intermetallic Mn7Al10Bi2 (P4/nmm, #129) by DFT-r2SCAN -> volume per atom 16.5 Å^3/atom
NpAsTe (P21/m, #11) by DFT-r2SCAN -> ρ_calc 9.11 g/cm³, energy relative to the most stable decomposition products -65 meV/atom, cohesive energy 4.34 eV/atom, total DOS at the Fermi energy 0.23 per eV per atom
Zr2Nb3Si3 (zirconium niobium silicide) (P63/mcm, #193) by DFT-r2SCAN -> volume per atom 17.4 Å^3/atom
intermetallic AcPt2Pb2 (P21/m, #11) by DFT-r2SCAN -> E_f -0.71 eV/atom
HO–Si(O)(O)–Si–OH dimers at +1% strain by DFT-PBE -> strain and steric energy penalty 0.50 eV per dimer
WS2 grown in a hydrogen ambient (10^−3.5 bar, 1100 °C, anion share 0.75) with Nb at a doping level of 10^20.5 cm⁻³ and given a post-growth anneal at 425 °C by HSE06 defect energies in mass action (remark: hydrogen from H2 or its compound with the anion, whichever gives it the lower chemical potential) -> base-10 logarithm of the hole concentration per cm³ 20.50, log10 dopant solubility [cm^-3] 20.63, supersaturation (μ − μ_sat) -0.0888 eV
Lu2Co2I (P-6m2) by DFT-r2SCAN -> volume per atom 22.4 Å^3/atom
α-CuInSe2 by DFT-HSE06 -> calculated minimum direct band gap 0.78 eV; vs experiment: band gap = 1.04 eV (chalcopyrite, single crystal, 300 K, spectroscopic ellipsometry)
Si: silicon with 2 B added and 3 Si removed, in charge state −2, structure f95c9c by PBEsol -> energy referenced to the starting point -0.11 eV
BN: monolayer hexagonal BN with 3 C added and 1 N removed, structure ec8055 by PBEsol -> energy referenced to the starting point -0.48 eV
K2ThC6 (C2/c) by r²SCAN+rVV10 -> calculated minimum direct band gap 0.48 eV
ilmenite-type TiSnO3 by G₀W₀@r²SCAN -> calculated G₀W₀ gap 2.53 eV; vs experiment: band gap = 1.82 eV (powder, diffuse reflectance)